DFT results

α-ZrNCl [Pmmn] by HSE06@PBE → computed direct band gap 3.140 eV; vs measured: ZrNCl (R-3m): smallest direct gap = 3.4 eV (at an unstated temperature, by optical absorption)
Cs₂FI [P4/mbm] by PBEsol (remark: without LO-TO splitting) → highest phonon wavenumber at q = 0 (without LO–TO splitting) 190 cm^-1
LiF₂, 2D form, fixed AgF₂ cell by PBE → computed E_g 0.00 eV
ZrSnO₃ [Pm3̄m], fixed PbZrO₃ cell by PBEsol → computed direct band gap 1.705 eV
TiGeO₄ [Cmmm], (001) biaxial strain, ε = -0.8% by PBEsol → computed direct band gap 1.151 eV
orthorhombic tridymite (SiO2) [C2221], -1.2% uniaxial strain along [100] by PBE → maximum distance from Si to its first-shell neighbors 1.627 angstrom
Cr3Zn9Tl [Fmm2] by PBE → net spin moment 0.19 Bohr magnetons per atom
In2Al5P2Sb5 [Cm] by PBEsol → ⟨d⟩ from the Al site to its 4 NNs 2.585 angstrom